C15 NbCo2 (Fd-3m) by BEEF-vdW → formation enthalpy -0.1 eV per atom [experiment: formation enthalpy = -13.7 kcal/mol (298 K)]
A15 V$_3$Ga by optB88-vdW → formation enthalpy -0.2 eV per atom
K2AgIn3Se6 (C2/c) by AM05 → lattice parameter along the a axis 11.763 Å, cell length b 11.744 Å, c lattice constant 21.523 Å, lattice parameter β 98.16 °
α-SnSe (Pnma, no. 62) by PBE → static ε$_r$ 36 [experiment: static permittivity = 45 (orthorhombic, distorted NaCl)]
cubic CaF$_2$, r2SCAN-optimized structure by HSE06 (remark: on the structure from r²SCAN, of the electrons alone, at long wavelengths) → refractive index 1.45, optical anisotropy Δn 0.000 [experiment: refractive index = 1.43 (typical value); CaF2 (Fm-3m): size of the birefringence = 0.0025 (evaporated film, from columnar microstructure, optic axis normal to film)]
α-Bi$_2$Mo$_3$O$_{12}$ by PBE+D3 (remark: D3 may have made this false; it relaxed far from the starting structure) → electronic dielectric constant 5.29
rock-salt MnO (Fm-3m, no. 225) by PBE → highest zone-centre mode frequency (LO/TO splitting included) 427 cm^-1 [experiment: zone-centre LO phonon = 570 cm⁻¹ (reflectance)]
orthorhombic YF3 (Pnma) by RPBE → lattice parameter along the a axis 6.180 Å, cell length b 7.061 Å, c lattice constant 5.061 Å [experiment: a = 6.353, b = 6.85, c = 4.393 Å (diffraction, on the paper's own axes)]
L12 Cu3Au (Pm-3m) by AM05 → bulk elastic modulus 169 GPa [experiment: bulk modulus = 152 GPa]
scheelite-type CaMoO4 (I41/a) by r2SCAN (remark: the highest polar mode's) → zone-center transverse-optic mode frequency ω$_{TO}$ 797 cm^-1
chalcopyrite CuGaSe2 (I-42d) by B3LYP → θ$_{Debye}$ 281 K [experiment: Debye temperature = 275 K (chalcopyrite)]
Pb$_4$(BO$_3$)$_2$(SO$_4$) (P2$_1$/c, no. 14) by SCAN → calculated energy band gap 3.3 eV [experiment: band gap = 4.03 eV (monoclinic)]